r2SCAN+rVV10 run on TlOBr (Pmmn) finished: volume per atom = 22.9 Å3/atom
r2SCAN run on La₇Th₈Al₅ (P4/m) finished: volume per atom = 29.7 Å3/atom
r2SCAN+rVV10 run on BaSrNH (P6₃mc) finished: volume per atom = 20.9 Å3/atom
r2SCAN run on Na₄AlGe (P4/nmm) finished: volume per atom = 29.5 Å3/atom
r2SCAN run on PbY₂O₄ (Fd3̄m) finished: volume per atom = 16.8 Å3/atom
r2SCAN+rVV10 run on PdTe (R3m) finished: volume per atom = 22.4 Å3/atom [experimental value: PdTe (P63/mmc): volume = 21.17 Å³/atom (diffraction)]
HSE06 run on orthorhombic Ga₂Se₃ finished: volume per atom = 25.6 Å3/atom [experimental value: Ga2Se3 (Cc): volume = 24.56 Å³/atom (diffraction)]
r2SCAN+rVV10 run on LaPd₂Al₃ (P6/mmm) finished: volume per atom = 18.4 Å3/atom [experimental value: volume = 18.51 Å³/atom (diffraction)]
r2SCAN+rVV10 run on La₂Pt₂I (P6₃/mmc) finished: volume per atom = 29.2 Å3/atom
r2SCAN+rVV10 run on LuSBr (Pmmn) finished: volume per atom = 27.5 Å3/atom
r2SCAN run on Sr₂UN₃Cl (P6̄m2) finished: volume per atom = 20.2 Å3/atom
r2SCAN+rVV10 run on Pt₂Pb (Fd3̄m) finished: volume per atom = 18.8 Å3/atom
r2SCAN run on BiSbS₂I₂ (Pmn2₁) finished: volume per atom = 32.3 Å3/atom
r2SCAN run on PaB₆ (Pm3̄m) finished: volume per atom = 9.6 Å3/atom
r2SCAN run on LaIrS₃ (Cmcm) finished: volume per atom = 19.5 Å3/atom
PBE run on ScNi₄As₂ (P4₂/mnm) finished: volume per atom = 13.5 Å3/atom
PBEsol run on Na5TiNb3O12 (P3) finished: volume per atom = 12.1 Å3/atom
r2SCAN run on NaBa₃Bi₄O₁₂ (Im3̄m) finished: volume per atom = 16.1 Å3/atom
r2SCAN+rVV10 run on HgBeCl₃ (C2/m) finished: volume per atom = 23.9 Å3/atom
r2SCAN+rVV10 run on stibioclaudetite (SbAsO₃) finished: volume per atom = 15.9 Å3/atom [experimental value: volume = 16.22 Å³/atom (diffraction)]
LDA run on Ta₄NiSi (P4/nbm) finished: volume per atom = 15.2 Å3/atom
r2SCAN+rVV10 run on Li₄Ba₃Bi₄ (Immm) finished: volume per atom = 30.1 Å3/atom
r2SCAN+rVV10 run on V₃OBr₆ (C2/m) finished: volume per atom = 23.9 Å3/atom
r2SCAN run on ScRuAs (P6̄2m) finished: volume per atom = 16.1 Å3/atom